TiWO5 in Amm2 (-4.5% biaxial strain in the (100) plane) was studied in PBE, where its density of states within about 0.2 eV of the Fermi level equals 0.104 states/eV per atom, its energy relative to the unstrained cell equals 93.48 meV/atom and its mean in-plane stress, positive in tension equals -27.68 GPa.
Within PBE0, trigonal Ge5Si3 in No. 156 (at a pressure of 0.5 GPa) is found to have a calculated band gap of 1.6 eV.
Within r2SCAN, Pd in Fm-3m is found to have a density of states within about 0.2 eV of the Fermi level of 2.073 states/eV per atom, a mean Fermi velocity of 2.919 10⁵ m/s, a shear modulus (Hill average) of 42.75 GPa, a Young's modulus (Hill average) of 119.2 GPa, a Poisson's ratio (Hill average) of 0.394 and a longitudinal speed of sound in a polycrystal of 4.554 km/s. Measurements on Pd (Fm-3m) find a shear modulus of 43 GPa (polycrystal, 298 K, coarse-grained, ultrasonic), a Young's modulus of 121 GPa (isotropic mean value), a Poisson's ratio of 0.39 (fcc, 298 K, annealed) and a longitudinal speed of sound of 4540 m/s (fcc, 293 K).
Within PET-OMAD-S (machine-learned potential), rhombohedral Si3C in No. 160 (uniaxial [0001] strain of -1%) is found to have a volume of 15 Å³/atom.
trigonal Sn2Ge5Si5 in No. 156 (uniaxial [11-20] strain of +2%) was studied in PBE, where its volume equals 25 Å³/atom.
1T-PtS2 in P-3m1 was studied in rev-vdW-DF2, where its lattice constant a equals 3.587 Å, its lattice constant c equals 4.882 Å, its density equals 7.913 g/cm³, its mean distance to the nearest neighbour equals 2.404 Å, its shortest distance from Pt to its first shell of neighbours equals 2.404 Å and its longest distance from Pt to its first shell of neighbours equals 2.404 Å. As measured, it has a = 3.54, c = 5.02 Å (CdI2 type (C6)) and a density of 7.85 g/cm³ (300 K).
tetragonal SnCdSTe in No. 123 (at a pressure of 4 GPa) was studied in r2SCAN, where its density of states within about 0.2 eV of the Fermi level equals 0.152 states/eV per atom and its mean Fermi velocity equals 7.592 10⁵ m/s.
ZrTaC2 in Fd-3m was studied in PW91, where its density of states within about 0.4 eV of the Fermi level equals 0.280 states/eV per atom and its energy relative to the R-3m order equals -0.213 meV/atom.
monoclinic Th3B2C3 in No. 10 (uniaxial [001] strain of +1%) was studied in r2SCAN, where its lattice constant a equals 3.740 Å, its lattice constant b equals 3.786 Å, its lattice constant c equals 9.341 Å, its density equals 9.604 g/cm³, its mean distance to the nearest neighbour equals 2.071 Å and its shortest distance from Th to its first shell of neighbours equals 2.543 Å. In experiments on Th3B2C3 (P2/m), a = 3.703 Å (single crystal, single-crystal X-ray diffraction, on the paper's own axes). In experiments on unstrained Th3B2C3 (P2/m), the density is 9.94 g/cm³ (from unit cell).
cubic RuCaO3 in No. 221 was studied in SevenNet-0 (machine-learned potential), where its bulk modulus equals 173 GPa.
tetragonal Ge3Sn in No. 115 ([110] axis strained by +2.4%, remaining dimensions unchanged) was studied in TPSS, where its density of states within about 0.2 eV of the Fermi level equals 0.068 states/eV per atom, its energy relative to the unstrained cell equals 4.062 meV/atom and its uniaxial stress, positive in tension equals 1.993 GPa.
tetragonal Ga2AlP3 in No. 119 ((001) plane strained biaxially by +1%) was studied in PBEsol, where its calculated band gap equals 1.4 eV.
cubic VInSr2O6 in No. 225 was studied in PBEsol, where its lattice constant a equals 7.949 Å, its density equals 5.778 g/cm³ and its mean distance to the nearest neighbour equals 2.079 Å.
Within PET-OMat-S (machine-learned potential), orthorhombic PdTiZrSi3 in No. 38 is found to have a formation energy of -0.5 eV/atom.
orthorhombic MoW2Si6 in No. 21 was studied in PET-OMAD-S (machine-learned potential), where its bulk modulus equals 211 GPa.
trigonal Ga2PAs in No. 156 was studied in PET-OMat-S (machine-learned potential), where its volume equals 22 Å³/atom.